DFT (LDA) predicts that MoW3S4Se4 [Pm] (+1.5% strain applied along the [010] axis) has a computed smallest direct gap of 1.198 eV.
DFT (LDA) predicts that zirconium titanate [Cmmm] (+1.5% strain applied along the [001] axis) has a computed smallest direct gap of 2.273 eV. In experiments on unstrained ZrTiO4 (alloy, Pbcn), the band gap is 3.65 eV (diffuse reflectance at room temperature).